Computed values

- lanthanum titanium magnesium carbide LaTi<sub>2</sub>MgC (P4/mmm): HSE06 volume 19.5 Å3/atom
- Ca<sub>3</sub>Sr<sub>5</sub>N<sub>4</sub>Se (Cm): PBEsol (remark: doubtful: the gap is so narrow that the bands may be inverted) electron effective mass 1.16 m_e
- RuSrTeO<sub>6</sub> (P312), uniaxially strained by -1.6% along [0001]: MACE-MPA-0+D3(BJ) (machine-learned potential) (remark: without LO-TO splitting) top zone-centre optical mode 605 cm⁻¹
- SnSi<sub>6</sub>C (P3m1): r2SCAN volume 19.2 Å3/atom
- BiIrLiAsO<sub>6</sub> (R3): MACE-MPA-0 (machine-learned potential) single-crystal elastic constant C44 25.87 GPa, highest Gamma-point phonon wavenumber of the calculated cell 539.1 cm⁻¹, VRH Poisson's ratio 0.308, aggregate compressional wave velocity V<sub>P</sub> 4.042 km s⁻¹, transverse sound velocity v<sub>t</sub> of the polycrystalline aggregate 2.130 km s⁻¹, θ<sub>D</sub>^el 304.0 K
- gold aluminum telluride AuAlTe<sub>2</sub> (I-42d), at the lattice parameters of AuGaTe<sub>2</sub>: PBEsol calculated E<sub>g</sub>^dir 0.243 eV
- Hg<sub>2</sub>ZnCdSTe<sub>3</sub> (Amm2): rev-vdW-DF2 volume 32.2 Å3/atom
- ZnCu<sub>2</sub>GeTe<sub>4</sub> (I-4), under biaxial strain of -1.5% in the (001) plane: HSE06 calculated E<sub>g</sub>^dir 0.843 eV, total energy per atom referenced to zero strain 2.766 meV per atom, ⟨σ<sub>∥</sub>⟩ (tension positive) -1.089 GPa
- GeZr2S3Se3 (P3m1): rVV10 Hill-averaged shear modulus G<sub>H</sub> 19.66 GPa, Young's modulus (Voigt–Reuss–Hill average) 50.10 GPa, single-crystal elastic constant C11 108.8 GPa, single-crystal elastic constant C12 33.52 GPa, single-crystal elastic constant C13 13.96 GPa, single-crystal elastic constant C33 39.78 GPa
- 1T-PtS2 (P-3m1): vdW-DF3-opt2 (remark: doubtful: it relaxed to a cell whose proportions differ from the given one's by over 8%) volume 17.9 Å3/atom; vs measured: volume = 18.26 Å³/atom (diffraction)
- Cd3ZnSTe3 (R3m), +1.5% biaxial strain in the (11-20) plane: r2SCAN total energy per atom referenced to zero strain 3.432 meV per atom, ⟨σ<sub>∥</sub>⟩ (tension positive) 1.175 GPa
- silver aluminum fluoride Ag<sub>5</sub>AlF<sub>8</sub> (C2/m): PBEsol (remark: doubtful) directionally averaged hole effective mass (harmonic mean) 2.727 m_e
- intermetallic ZrNbSn (I4/mmm): MACE-MPA-0 (machine-learned potential) volume 21.4 Å3/atom
- strontium hafnium oxide Sr<sub>2</sub>HfO<sub>4</sub> (Pbam): HSE06+BSE index of refraction at 589 nm (excitons included) 2.050
- yttrium copper phosphide YCu<sub>3</sub>P (P4mm): HSE06 DOS within ~0.2 eV of E<sub>F</sub> 0.271 states/eV per atom
- lead mercury tin sulfide Pb<sub>2</sub>HgSnS<sub>4</sub> (Pmm2): SevenNet-l3i5 (machine-learned potential) enthalpy of formation -0.37 eV per atom